Formula	Symmetry	Case	Theory	Remark	Result	observed
L12 NbRu₃	Pm-3m	Al_Ru center, 1 in 24	GGA-PBEsol	doubtful	ΔE_sub -1.00 eV	-
Pd3Al	P4/mbm	-	LDA	doubtful: it includes the strain energy of another functional's geometry	enthalpy of formation -0.66 eV/atom	-
Mg₅P₄Sr	P-3m1	-	HSE	-	calculated lowest direct bandgap 2.648 eV; hole eff. mass (directional harmonic avg.) 0.332 m_0	-
PtSnTe	Pca21	(100) surface, 6.5 Å film	BEEF-vdW	-	near-Fermi-level density of states (DOS, window half-width ≈ 0.2 eV) 0.266 states/eV per atom	-
AgCu₁₉	P-1	-	GGA-PBEsol	-	near-Fermi-level density of states (DOS, window half-width ≈ 0.4 eV) 0.296 states/eV per atom	-
Cu₂GaPt₅	Pbam	-	HISS	-	near-Fermi-level density of states (DOS, window half-width ≈ 0.4 eV) 0.384 states/eV per atom	-
N₄Sc₃Zr₂	R-3m	(10-11) face, 11.0 Å film	GGA-PBEsol	-	near-Fermi-level density of states (DOS, window half-width ≈ 0.2 eV) 0.512 states/eV per atom	-
Au₂GaMg	P6₃/mmc	(10-10) face, 3.8 Å film	HSE	doubtful	work function Φ 4.22 eV	-
AgAl₄InSe₈	P-42m	-	GGA-PBEsol	-	hole eff. mass (directional harmonic avg.) 0.784 m_0; G_VRH 17.70 GPa; modulus of elasticity (Hill average) 45.82 GPa; elastic stiffness constant C11 61.08 GPa; elastic stiffness constant C12 44.42 GPa; elastic stiffness constant C13 24.21 GPa	-
Ga₃MgNi₄	R-3m	In_Ga center (8-fold site), 1 in 12	SevenNet-l3i5 (machine-learned potential)	-	ΔE_sub 0.69 eV	-
ZrNb2VN4	Pmm2	-	AM05	doubtful: it includes the strain energy of another functional's geometry	enthalpy of formation -1.49 eV/atom	-
Fe₃Pt	R-3m	(0001) face, 3.4 Å film	GGA-PBEsol	-	work function Φ 4.41 eV	-
S₄Se₂TiZr₂	Cm	-	r²SCAN-L	doubtful: it includes the strain energy of another functional's geometry	enthalpy of formation -1.56 eV/atom	-
GeN₂Zn	R3m	(11-20) face, 9.6 Å film	GGA-PBEsol	-	electron affinity 5.10 eV	-
As₃BeMgPSi₂	P1	-	HSE	-	enthalpy of formation -0.34 eV/atom	-
MnFeAs	P-62m	Ge substituting for As (next to 6 Fe and 3 Mn), 1 in 9	GGA-PBEsol	-	cell length a 6.272 Å; lattice parameter c 3.287 Å; doped-site bond distance d_avg, averaged over the 9 nearest neighbours 2.393 Å; ΔV/V (per-atom volumes) 0.201 %	-
SeTe₇Zn₈	Pmm2	-	GGA-PBEsol	-	median photon energy of the optical transitions 4.424 eV	-
Ag₂Br₆Mo	-	Mo_Ag× center in a sheet, 36-atom cell	HSE	-	work function Φ 6.64 eV	-
C₈MoSi₇	I-4m2	-	HSE	-	near-Fermi-level density of states (DOS, window half-width ≈ 0.4 eV) 0.018 states/eV per atom; highest spin moment of any atom 1.156 μB	-
Cu₅GePt₄	P-1	V_Pt× center (next to 7 Cu, 2 Ge and 3 Pt), 30-atom cell	vdW-DF3-opt1	-	near-Fermi-level density of states (DOS, window half-width ≈ 0.4 eV) 0.346 states/eV per atom	-
Ag9Cu9Al16In2	Cm	close pair	HSE	-	near-Fermi-level density of states (DOS, window half-width ≈ 0.4 eV) 0.249 states/eV per atom	-
NbNiCuAl	F-43m	(110) surface, 6.3 Å film	MGGAC	-	near-Fermi-level density of states (DOS, window half-width ≈ 0.2 eV) 0.578 states/eV per atom	-
GaHfTiZn	I-4m2	(100) face, 8.2 Å film	r²SCAN	-	near-Fermi-level density of states (DOS, window half-width ≈ 0.2 eV) 1.002 states/eV per atom	-
AuSbSn	F-43m	Cuᵢ× center, 24-atom cell	HSE12s	-	near-Fermi-level density of states (DOS, window half-width ≈ 0.4 eV) 0.299 states/eV per atom	-
perovskite LaO₃V	Pnma	-	r²SCAN	not the ground state; doubtful: the cells may differ in a second way, such as a distortion that only some of them made, so their differences needn't come from the stated change	cell length a 5.467 Å; b-axis lattice constant 7.974 Å	a = 5.556, b = 7.849, c = 5.553 Å (diffraction, on the paper's own axes)
Ag2FeSiS4	Pc	In substituting for Si, 1 in 4	PBE0	doubtful	calculated maximum bandgap in the neighbourhood of the Fermi energy 2.204 eV	-
β′-MoO3	P21/c	Mg substituting for Mo (site 1 of 2), 1 in 8	r²SCAN	doubtful	ΔE_sub 6.96 eV	-
PtSi₂Ti₂	P4/mbm	(100) face, 15.4 Å film	WC	-	near-Fermi-level density of states (DOS, window half-width ≈ 0.2 eV) 0.715 states/eV per atom	-
La₆Pd₁₃Zn₄	Im-3m	Pt_Pd center (6-fold site), 1 in 26	GGA-PBEsol	-	near-Fermi-level density of states (DOS, window half-width ≈ 0.4 eV) 0.382 states/eV per atom	-
NiRh₂Zn₃	P-3m1	(10-10) face, 7.2 Å film	GGA-PBEsol	-	γ_surf 2.14 J m⁻²	-
HfTaSeTeS2	Pm	-	BEEF-vdW	-	near-Fermi-level density of states (DOS, window half-width ≈ 0.4 eV) 0.429 states/eV per atom	-
CuMoO₄-III	P-1	(001) face, 11.6 Å film	HSE	not the ground state	electron affinity 5.29 eV	-